DFT results

NiAgCu₂ [P2/m] (biaxially strained by -1% in the (100) plane) was studied in LDA, where its density of electronic states g(E) within roughly 0.2 eV on either side of the Fermi level equals 0.511 states/eV per atom, its mean Fermi speed equals 5.112 10⁵ m/s, its E_strain equals 2.581 meV/atom and its average of the two in-plane principal stresses (tension taken as positive) equals -3.428 GPa.
MoCuAl₂ [P4/mmm] (biaxially strained by +2.4% in the (100) plane) was studied in LDA, where its density of electronic states g(E) within roughly 0.2 eV on either side of the Fermi level equals 0.629 states/eV per atom, its mean Fermi speed equals 3.499 10⁵ m/s, its E_strain equals 8.183 meV/atom and its average of the two in-plane principal stresses (tension taken as positive) equals 3.960 GPa.
Mg₅Pt₃ [Cmmm] was studied in LDA, where its density of electronic states g(E) within roughly 0.2 eV on either side of the Fermi level equals 0.317 states/eV per atom.
GaSe₃ [Cmcm] was studied in rev-vdW-DF2, where its density of electronic states g(E) within roughly 0.2 eV on either side of the Fermi level equals 0.405 states/eV per atom.
Within GGA-PBEsol, Ir₃NiCu₂ [P4mm] is found to have a density of electronic states g(E) within roughly 0.2 eV on either side of the Fermi level of 0.964 states/eV per atom.
Within PBEsol+SOC, hcp nickel [P6₃/mmc] ([0001] axis strained uniaxially by -1.5%) is found to have a density of electronic states g(E) within roughly 0.2 eV on either side of the Fermi level of 2.015 states/eV per atom, a maximum local spin moment of 0.628 μB and a maximum absolute m_orb over all atomic sites of 0.048 μB. Experimentally, unstrained Ni (Fm-3m) has an ordered moment of 0.62 μB (for Ni, neutron scattering).
Cu2HgGeSTe3 [Cm] was studied in r²SCAN, where its density of electronic states g(E) within roughly 0.2 eV on either side of the Fermi level equals 0.041 states/eV per atom.
Within LDA, WMoRuCu [Pmm2] (at 5 GPa) is found to have a density of electronic states g(E) within roughly 0.2 eV on either side of the Fermi level of 0.738 states/eV per atom and a mean Fermi speed of 4.009 10⁵ m/s.
BaMgAg₂Al [I4̄m2] ([110] axis strained uniaxially by +0.5%) was studied in r²SCAN, where its density of electronic states g(E) within roughly 0.2 eV on either side of the Fermi level equals 0.535 states/eV per atom, its E_strain equals 0.050 meV/atom and its tension-positive uniaxial stress equals 0.136 GPa.
Pd3Se2 [Cmcm] was studied in GGA-PBEsol, where its density of electronic states g(E) within roughly 0.2 eV on either side of the Fermi level equals 0.600 states/eV per atom.
Mo₂As₃ [C2/m] was studied in r2SCAN+rVV10, where its density of electronic states g(E) within roughly 0.2 eV on either side of the Fermi level equals 0.377 states/eV per atom.
ordered Hf₂In₀.₅Ga₀.₅ [C2/m] (in the Ti₄InGa lattice) was studied in BLYP, where its density of electronic states g(E) within roughly 0.2 eV on either side of the Fermi level equals 0.541 states/eV per atom.
Within rVV10, Zr₈Rh [I4/mmm] (remark: doubtful) is found to have a density of electronic states g(E) within roughly 0.2 eV on either side of the Fermi level of 1.482 states/eV per atom.
Fe₅CoNi₂ [I4/mmm] ((001) biaxial strain, ε∥ = +2%, ε⊥ = 0) was studied in GGA-PBEsol, where its density of electronic states g(E) within roughly 0.2 eV on either side of the Fermi level equals 0.861 states/eV per atom, its spin polarisation near the Fermi level equals -46.32 %, its maximum local spin moment equals 2.614 μB and its average of the two in-plane principal stresses (tension taken as positive) equals 7.981 GPa.
Within r²SCAN, PdCuSn₆ [R3̄] is found to have a density of electronic states g(E) within roughly 0.2 eV on either side of the Fermi level of 0.389 states/eV per atom.
Ti₄MnAu₃ [P4/mmm] was studied in GGA-PBEsol, where its density of electronic states g(E) within roughly 0.2 eV on either side of the Fermi level equals 0.911 states/eV per atom, its spin polarisation near the Fermi level equals -2.72 % and its maximum local spin moment equals 0.241 μB.